compound  space group  case  theory  remark  result  experimental value
cadmium metastannate  R32  +1.5% equibiaxial strain in (0001)  r2SCAN  doubtful  hole eff. mass (directional harmonic avg.) 1.869 m_e  -
ordered Sn0.5Si0.5Se2  C2  +1% biaxial (001) strain at constant perpendicular cell length  AM05  -  calculated minimum direct energy gap 0.916 eV  -
LiPtInGa  F-43m  -  TPSS  -  ΔH_f -0.51 eV/atom  -
ordered In0.8Al0.2P0.4Sb0.6  Imm2  +0.5% equibiaxial strain in (001)  r2SCAN  -  cell length a 4.402 angstrom; unit-cell edge length b 4.432 angstrom; unit cell dimension c 30.82 angstrom; mass density 5.046 g/cm³; average nearest-neighbor distance 2.665 angstrom; minimum first-shell distance around Al 2.491 angstrom  -
B2 MgLa  -  -3% equibiaxial strain in (001)  r2SCAN+D3(BJ)-ATM  -  cell volume per atom 30.1 Å3/atom  unstrained MgLa (Pm-3m): volume 31.05 Å³/atom (diffraction)
beta-Cu2HgI4  I-42m  -1.2% uniaxial strain along [110]  PBE  -  conduction-band effective mass 0.18 m_e  -
GeHfO3  Amm2  -  PBE  doubtful  average nearest-neighbor distance 1.964 angstrom; unit-cell edge length b 5.781 angstrom; unit cell dimension c 6.059 angstrom; Hf-site bond length averaged over the 6 nearest neighbours 2.097 angstrom  -
Ga3Al3N5As  Cm  +2% biaxial (010) strain at constant perpendicular cell length  PBE  -  average nearest-neighbor distance 2.008 angstrom; minimum first-shell distance around Ga 1.988 angstrom; maximum first-shell Ga–neighbour separation r_max 2.099 angstrom  -
Na2LaBiSb  P4/nmm  -  PBEsol  doubtful  electronic density of states near the Fermi level (within about 0.2 eV) 0.176 states/eV per atom  -
ordered Ge0.75Si1.25C  P3m1  pressurized to 4.5 GPa  rSCAN  doubtful: the k-mesh, or the interpolation on it, may be too coarse  electronic density of states near the Fermi level (within about 0.4 eV) 0.261 states/eV per atom  -
VNb2O7  Cm  -  PBE+U  -  net spin moment 0.10 μB/atom  -
Mn3Co3GaSi  P4mm  -  optB86b-vdW  -  net spin moment 1.09 μB/atom  -
4H-silicon carbide  P6_3mc  starting from the P63mc structure  HSE06@PBE  -  calculated E_g 3.17 eV  band gap 3.26 eV (4H, below 5 K)
Al5P2As2Sb  R3m  -  PBE  -  conduction-band effective mass 0.34 m_e  -
La2RuMnO6  Fm-3m  -  r2SCAN  -  electronic density of states near the Fermi level (within about 0.2 eV) 0.302 states/eV per atom; spin polarization ratio near the Fermi energy -29.30 %; largest atomic spin magnetic moment 2.847 μ_B  -
WRe  R-3m  pressurized to 16 GPa  SCAN  -  calculated E_g 0.00 eV  -